r2SCAN meta-GGA run on TaTiGdCaO7 (Imma, #74) finished: mean atomic volume = 12.4 Å3/atom
r2SCAN meta-GGA run on ordered Cd0.5Zn0.5Sb0.5As0.5 (P2_1/c, #14) finished: mean atomic volume = 24.2 Å3/atom
r2SCAN+rVV10 run on HgRb2Ge (Cmcm, #63) finished: mean atomic volume = 36.0 Å3/atom
r2SCAN meta-GGA run on Hg2CaSb2 (I4_1/amd, #141) finished: mean atomic volume = 32.5 Å3/atom
r2SCAN+rVV10 run on ordered Sn3As3.5P0.5 (C2, #5) finished: mean atomic volume = 27.2 Å3/atom
r2SCAN meta-GGA run on BeZnTe2 (P3m1, #156) finished: mean atomic volume = 25.6 Å3/atom
HSE06 hybrid DFT run on ordered Mg0.5Hg0.5S (R-3m, #166) finished: mean atomic volume = 24.4 Å3/atom
r2SCAN+rVV10 run on Ag2GaNbO10As2 (Pna2_1, #33) finished: mean atomic volume = 13.6 Å3/atom
DFT (PBEsol) run on Be4OsFe5Si6 (P4/mmm, #123) finished: mean atomic volume = 10.1 Å3/atom
r2SCAN+rVV10 run on Sn3In8Tl4Te19 (C2, #5) finished: mean atomic volume = 36.1 Å3/atom
r2SCAN+rVV10 run on Sr2K7Te3 (P-3m1, #164) finished: mean atomic volume = 57.4 Å3/atom
r2SCAN meta-GGA run on LaBN2 (P21) finished: mean atomic volume = 13.2 Å3/atom [measured: LaBN2 (P-1): volume 12.64 Å³/atom (diffraction)]
r2SCAN+rVV10 run on AuMgAgSiTe4 (I-4, #82) finished: mean atomic volume = 30.4 Å3/atom
r2SCAN meta-GGA run on Mg2Sr Laves phase finished: mean atomic volume = 31.3 Å3/atom [measured: volume 31.40 Å³/atom (diffraction)]
r2SCAN meta-GGA run on MoNb3PbRbO12 (Cm, #8) finished: mean atomic volume = 14.2 Å3/atom
HSE06 hybrid DFT run on BeB2C4 (Cm) finished: mean atomic volume = 8.1 Å3/atom
r2SCAN+rVV10 run on orthorhombic PdS2 (Pbca, #61) finished: mean atomic volume = 19.1 Å3/atom [measured: volume 18.99 Å³/atom (diffraction)]
r2SCAN meta-GGA run on CrB-type GaSc finished: mean atomic volume = 19.9 Å3/atom [measured: volume 19.98 Å³/atom (diffraction)]
r2SCAN+rVV10 run on SrN2H6Te (Fddd, #70) finished: mean atomic volume = 14.7 Å3/atom
r2SCAN+U run on Ni3Au6O14 (R-3), no spin finished: mean atomic volume = 16.0 Å3/atom
r2SCAN meta-GGA run on TiOF (Pmn2_1, #31) finished: mean atomic volume = 11.6 Å3/atom
r2SCAN meta-GGA run on Ca2NiS (Cmcm) finished: mean atomic volume = 23.1 Å3/atom
r2SCAN+U run on TiMnBi2O6 (P1, #1) finished: mean atomic volume = 14.6 Å3/atom
vdW-DF-cx run on Al3Ir2 (I4/mmm, #139) finished: mean atomic volume = 13.9 Å3/atom
DFT (PBEsol) run on Zr4B2C2O (P-3m1, #164) finished: mean atomic volume = 11.7 Å3/atom
r2SCAN+rVV10 run on ordered Hg0.5Cd0.25Zn0.25S (P-42m, #111) finished: mean atomic volume = 23.7 Å3/atom
DFT (PBEsol) run on Zr2N (P4_2/mnm, #136) finished: mean atomic volume = 15.7 Å3/atom
r2SCAN meta-GGA run on Ag2Be6GaAlO10 (Pm) finished: mean atomic volume = 8.6 Å3/atom
r2SCAN+U run on LiCuO2 (P21/c) finished: mean atomic volume = 8.9 Å3/atom
r2SCAN+rVV10 run on Ga2Hg (P-3m1, #164) finished: mean atomic volume = 19.9 Å3/atom
DFT (PBEsol) run on WGeSi (P4/nmm, #129) finished: mean atomic volume = 14.8 Å3/atom
HSE06 hybrid DFT run on AuBa2P (Fm-3m, #225) finished: mean atomic volume = 30.6 Å3/atom